First-principles data

Q: What does PBE give for TaW [Cmmm, orthorhombic] (remark: without LO-TO splitting)?
A: The highest phonon wavenumber at q = 0 (without LO–TO splitting) is 192 cm^-1.

Task: estimate the SevenNet-0 (machine-learned potential) result for Mg₂SeSO₈ [Amm2, orthorhombic] (remark: without LO-TO splitting).
Answer: highest phonon wavenumber at q = 0 (without LO–TO splitting) 1129 cm^-1

Q: What does r²SCAN give for ScZn2 [P6/mmm] (at 3 GPa) (remark: without LO-TO splitting)?
A: The highest phonon wavenumber at q = 0 (without LO–TO splitting) is 236 cm^-1.

Q: What does PBEsol give for ordered Ga₀.₅Al₀.₅As₀.₅Sb₀.₅ [Pmm2, orthorhombic] (remark: without LO-TO splitting)?
A: The highest phonon wavenumber at q = 0 (without LO–TO splitting) is 342 cm^-1.

Q: What does SevenNet-0 (machine-learned potential) give for Ge₂Sc₂Te₅ [Cm, monoclinic] (remark: without LO-TO splitting)?
A: The highest phonon wavenumber at q = 0 (without LO–TO splitting) is 179 cm^-1.

Q: What does PBEsol give for w-BN [P6₃mc, hexagonal] (+3% isotropic strain within the (0001) plane) (remark: without LO-TO splitting)?
A: The highest phonon wavenumber at q = 0 (without LO–TO splitting) is 1083 cm^-1.
In the lab, unstrained BN (hexagonal, AA' stacking, P63/mmc) shows a highest zone-centre phonon of 1367 cm⁻¹ (infrared spectroscopy).

Q: What does PBEsol give for MgSiAs₂ [R3̄m, rhombohedral] (remark: without LO-TO splitting)?
A: The highest phonon wavenumber at q = 0 (without LO–TO splitting) is 256 cm^-1.

Task: estimate the MACE-MPA-0 (machine-learned potential) result for Cs₂PdI₆ [I4/mmm, tetragonal] (-0.5% isotropic strain within the (001) plane) (remark: without LO-TO splitting).
Answer: highest phonon wavenumber at q = 0 (without LO–TO splitting) 196 cm^-1

Task: estimate the MACE-MPA-0 (machine-learned potential) result for Sn₂HfNbO₆ [P4/mmm, tetragonal] (remark: without LO-TO splitting).
Answer: highest phonon wavenumber at q = 0 (without LO–TO splitting) 627 cm^-1

Task: estimate the PET-OMat-S (machine-learned potential) result for a sheet of GeSnS2Se2 (on the lattice of ZrSnS2Se2) (remark: without LO-TO splitting).
Answer: highest phonon wavenumber at q = 0 (without LO–TO splitting) 317 cm^-1

Task: estimate the PET-MAD-S 1.6 (machine-learned potential) result for hexagonal-diamond Ge (remark: without LO-TO splitting).
Answer: highest phonon wavenumber at q = 0 (without LO–TO splitting) 290 cm^-1
Experimentally, Ge (P63/mmc) has a highest zone-centre phonon of 299 cm⁻¹ (4-layer polytype, powder, Raman).

Task: estimate the MACE-MPA-0+D3(BJ) (machine-learned potential) result for GaB₃N₂P₂ [Imm2, orthorhombic] (+0.8% isotropic strain within the (010) plane) (remark: doubtful: it relaxed to a cell whose proportions differ from the given one's by over 8%; without LO-TO splitting).
Answer: highest phonon wavenumber at q = 0 (without LO–TO splitting) 1079 cm^-1

Q: What does PBEsol give for ordered Ge₀.₅Si₂.₅N₄ [I4̄, tetragonal] (remark: without LO-TO splitting)?
A: The highest phonon wavenumber at q = 0 (without LO–TO splitting) is 937 cm^-1.

Q: What does PET-OMat-S+D3(BJ) (machine-learned potential) give for rhombohedral BaTiO₃ (+2.4% biaxial (0001) strain at constant perpendicular cell length) (remark: without LO-TO splitting)?
A: The highest phonon wavenumber at q = 0 (without LO–TO splitting) is 532 cm^-1.
As measured, unstrained BaTiO3 (R3m) has a highest zone-centre phonon of 522 cm⁻¹ (single crystal, Raman scattering).

Task: estimate the PBEsol result for a two-dimensional structure of HfSTe (remark: without LO-TO splitting).
Answer: highest phonon wavenumber at q = 0 (without LO–TO splitting) 309 cm^-1

Task: estimate the PBEsol result for ordered Ta₀.₅Nb₀.₅Se₄ [P422, tetragonal] (remark: without LO-TO splitting).
Answer: highest phonon wavenumber at q = 0 (without LO–TO splitting) 265 cm^-1

Task: estimate the PBEsol result for SrNiOTe [Cmcm, orthorhombic] (remark: without LO-TO splitting).
Answer: highest phonon wavenumber at q = 0 (without LO–TO splitting) 514 cm^-1

Task: estimate the r²SCAN result for CdZnS2 [P-4m2] (on the lattice of CdZnSe2) (remark: without LO-TO splitting).
Answer: highest phonon wavenumber at q = 0 (without LO–TO splitting) 256 cm^-1

Task: estimate the PBEsol result for La₅Pb₃Br [P6₃/mcm, hexagonal] (remark: without LO-TO splitting).
Answer: highest phonon wavenumber at q = 0 (without LO–TO splitting) 168 cm^-1

Q: What does MACE-MPA-0 (machine-learned potential) give for TaRu₃O₈ [Cmmm, orthorhombic] (remark: without LO-TO splitting)?
A: The highest phonon wavenumber at q = 0 (without LO–TO splitting) is 664 cm^-1.

Q: What does PET-OMAD-S (machine-learned potential) give for YH₂ [Fm3̄m, cubic] (in the unit cell of LaH₂) (remark: without LO-TO splitting)?
A: The highest phonon wavenumber at q = 0 (without LO–TO splitting) is 847 cm^-1.

Q: What does PET-OMat-S (machine-learned potential) give for Ga₆AlP₃As₄ [R3m, rhombohedral] (remark: without LO-TO splitting)?
A: The highest phonon wavenumber at q = 0 (without LO–TO splitting) is 368 cm^-1.

Task: estimate the GFN1-xTB (tight binding) result for ordered Si₀.₅Ge₀.₅ [P2₁/m, monoclinic] (+2% biaxial (001) strain at constant perpendicular cell length) (remark: without LO-TO splitting).
Answer: highest phonon wavenumber at q = 0 (without LO–TO splitting) 389 cm^-1
In the lab, Si0.5Ge0.5 (diamond-type random alloy, Fd-3m) shows a highest zone-centre phonon of 490 cm⁻¹ (film, 300 K, Raman scattering).

Task: estimate the PBEsol result for stishovite (SiO2) [P42/mnm] (remark: without LO-TO splitting).
Answer: highest phonon wavenumber at q = 0 (without LO–TO splitting) 926 cm^-1
In the lab, SiO2 (P42/mnm) shows a highest zone-centre phonon of 966.2 cm⁻¹ (Raman).